Benchmark for C8H5NiS5 (P21)

Volume
- lab: 14.36 Å³/atom (293 K, diffraction)
- calculated, r²SCAN+rVV10: 13.71 Å³/atom
- calculated, r²SCAN+D3(BJ): 13.83 Å³/atom
- calculated, rVV10: 13.81 Å³/atom